## KCdSb (potassium cadmium antimonide) (P4/nmm)
WC results
computed energy gap: 0.0 eV

## InAlP<sub>2</sub> (indium aluminum phosphide) (P3m1), -1.6% biaxial strain in the (0001) plane
PBE+SOC results
directional harmonic mean hole mass ⟨1/m<sub>h</sub>*⟩⁻¹: 0.340 m_0

## ClKO<sub>3</sub> phase II (R3m)
WC results
m<sub>e</sub>*: 1.07 m_0

## TiGa<sub>2</sub> intermetallic (I4/mmm)
PBE results
N(E) within ~0.2 eV of E<sub>F</sub>: 0.567 states/eV per atom
mean magnitude of the group velocity on the Fermi surface: 4.428 10⁵ m/s

## Cu3Au-type Cu<sub>3</sub>Pt, at 3 GPa
r2SCAN+rVV10 results
remark: doubtful
N(E) within ~0.2 eV of E<sub>F</sub>: 0.423 states/eV per atom
mean magnitude of the group velocity on the Fermi surface: 5.593 10⁵ m/s

## Ti<sub>2</sub>TaWN<sub>2</sub> (titanium tantalum tungsten nitride) (P4mm)
PBEsol results
formation energy per atom: -0.6 eV/atom

## HfAg<sub>2</sub>In intermetallic (Fm-3m), on the lattice of HfCu2In
MS2 results
N(E) within ~0.2 eV of E<sub>F</sub>: 0.292 states/eV per atom
mean magnitude of the group velocity on the Fermi surface: 7.910 10⁵ m/s

## Hf<sub>3</sub>VN<sub>4</sub> (hafnium vanadium nitride) (P4/mmm)
LDA results
remark: doubtful
mean atomic volume: 11 Å³/atom

## AlB2-type TaB2 (P6/mmm)
PBEsol results
mean atomic volume: 9 Å³/atom
measured: volume 8.81 Å³/atom (diffraction)

## STeZn<sub>2</sub> (P3m1), +3% biaxial strain in the (0001) plane, other dimensions held
SCAN results
ΔE vs. the undeformed cell: 20.15 meV/atom
mean biaxial stress (tension positive): 4.135 GPa

## TaNbN<sub>2</sub> (tantalum niobium nitride) (P-6m2), 1 + 1 superlattice
PBEsol results
mean atomic volume: 11 Å³/atom

## gahnite (Al<sub>2</sub>O<sub>4</sub>Zn)
PET-OMat-S (machine-learned potential) results
isotropic aggregate V<sub>P</sub>: 8.605 km/s
v<sub>t</sub> (polycrystal): 4.857 km/s
Debye temperature from elastic constants: 752.4 K

## NbFeSb (niobium iron antimonide) (F-43m)
PBEsol results
m<sub>e</sub>*: 0.30 m_0

## zinc-blende SeZn (F-43m), at 1 GPa
PBEsol on HSE06 bands+SOC results
one-third of the trace of the electron mobility tensor at 300 K: 817.6 cm2/V·s
300 K hole mobility μ<sub>p</sub>, avg. over crystal directions: 82.12 cm2/V·s
measured: SeZn (F-43m) at ambient pressure: electron mobility 600 cm²/(V s) (295 K); SeZn (zincblende, F-43m) at ambient pressure: hole mobility 28 cm²/(V s) (300 K, intrinsic)

## TiTa<sub>2</sub>VC<sub>4</sub> (titanium tantalum vanadium carbide) (P4/mmm)
MACE-MPA-0 (machine-learned potential) results
lowest zone-center optical phonon frequency (negative if imaginary): 126.0 cm⁻¹

## rock-salt CTa, at 12 GPa
r²SCAN results
e-ph coupling constant: 0.864
electronic mean free path at T = 300 K: 4.353 nm
measured: CTa (Fm-3m) at ambient pressure: electron–phonon coupling constant 0.62

## Ga<sub>3</sub>AlP<sub>4</sub> (gallium aluminum phosphide) (P3m1)
PET-OMAD-S (machine-learned potential) results
elastic constant C<sub>44</sub>: 36.05 GPa
VRH Poisson's ratio: 0.266
H<sub>V</sub> (empirical estimate): 6.559 GPa
isotropic aggregate V<sub>P</sub>: 6.067 km/s
v<sub>t</sub> (polycrystal): 3.427 km/s
Debye temperature from elastic constants: 416.6 K

## B2 AlCo (Pm-3m), +1% uniaxial strain along [001]
optB88-vdW results
remark: doubtful
mean magnitude of the group velocity on the Fermi surface: 2.840 10⁵ m/s

## SrTl intermetallic (Pm-3m)
PET-OMAD-S (machine-learned potential) results
remark: without LO-TO splitting
highest Γ-point phonon frequency: 90 cm⁻¹

## cristobalite-type AsBO<sub>4</sub> (I-4), +1.5% biaxial strain in the (001) plane
PBEsol results
v<sub>t</sub> (polycrystal): 3.400 km/s
Debye temperature from elastic constants: 489.7 K

## AlBNP (P3m1), -1.5% uniaxial strain along [1-100], other dimensions held
PBEsol results
lowest zone-center optical phonon frequency (negative if imaginary): 176.9 cm⁻¹

## hexagonal Cl<sub>3</sub>La (P6<sub>3</sub>/m), -3% biaxial strain in the (0001) plane
PBEsol results
out-of-plane strain normal to (0001): 2.630 %

## Ti<sub>2</sub>NbRu<sub>3</sub> intermetallic (P4/mmm)
PBEsol results
lowest zone-center optical phonon frequency (negative if imaginary): 105.8 cm⁻¹

## Cr (Im-3m), at 8 GPa
PBEsol results
computed energy gap: 0.0 eV
measured: Cr (bcc, Im-3m) at ambient pressure: band gap 0 eV (a metal, no gap)